Calculated properties

formula & space group & case & functional & remark & result & experimental value \\
\hline
BiSbS2I2 & Pmn21 & - & r²SCAN & without LO-TO splitting & highest Γ-point phonon frequency 327 1/cm & - \\
F$_2$GeOSn & C2/m, No. 12 & - & r2SCAN+rVV10 & - & mass density 4.88 g/cc; formation energy ΔE$_{cp}$ relative to the most competing phases 104 meV atom⁻¹; cohesive energy E$_c$ 4.36 eV atom⁻¹ & - \\
K$_2$S$_3$Sn & Cmc2$_1$, No. 36 & gap: HSE06, wavelength: 589, thickness: 500 & r2SCAN+rVV10 with independent particles and HSE06's gap, at long wavelengths & - & zero-frequency IPA refractive index n(0) 2.06; IPA birefringence Δn(0) in the static limit 0.147 & - \\
CaMgPd & Pnma, No. 62 & - & r²SCAN & - & atomic volume 22.4 Å³/atom & - \\
BeH$_2$ & I-42d, No. 122 & - & r²SCAN & - & atomic volume 8.1 Å³/atom & BeH2 (Ibam): volume = 8.09 Å³/atom (diffraction) \\
Ge$_2$Li$_7$O$_{10}$V & Cm, No. 8 & - & r²SCAN & - & atomic volume 10.5 Å³/atom & - \\
γ-FeLiO$_2$ & - & - & r2SCAN+U & - & formation enthalpy -1.95 eV atom⁻¹ & FeLiO2 (cubic, Fm-3m): formation enthalpy = -769 kJ/mol (298 K) \\
Rb$_2$Se$_5$ & C2/m, No. 12 & - & HSE06 & - & calculated E$_g$ 1.57 eV & - \\